Computed values

## PbHfO2S [P4/mmm]
DFT (PBE) results
theoretical band gap: 1.48 eV

## fcc tungsten
revTPSS results
theoretical band gap: 0.00 eV
experiment: W (Im-3m): band gap = 0 eV (a metal, no gap)